Computed values

monoclinic ordered In₀.₂Al₀.₈N (space group No. 9) was studied in HSE, where its calculated least direct gap equals 4.13 eV, its calculated band gap with spin-orbit coupling equals 4.13 eV, its density equals 4.32 g/cm³ and its energy above competing phases equals 46 meV/atom. Measurements on In0.2Al0.8N (alloy, P63mc) find a band gap of 4.44 eV (film, in the basal plane, 300 K, spectroscopic ellipsometry) and a band gap of 4.24 eV (film, along c, 300 K, spectroscopic ellipsometry).
triclinic K₇NaSr₈PbSn₇HCl₃₈F (space group No. 1) was studied in r2SCAN+rVV10, where its volume equals 26.2 Å³/atom.
hexagonal LaPt (space group No. 194) was studied in r²SCAN, where its formation energy equals -1.23 eV/atom. In experiments on LaPt (Cmcm), the formation enthalpy is -199 kJ/mol, or -1.03 eV/atom (298 K, high temperature calorimetry).
rhombohedral perovskite HgTiO₃ (space group No. 167) was studied in G0W0 with spin-orbit coupling, where its calculated band gap equals 2.49 eV.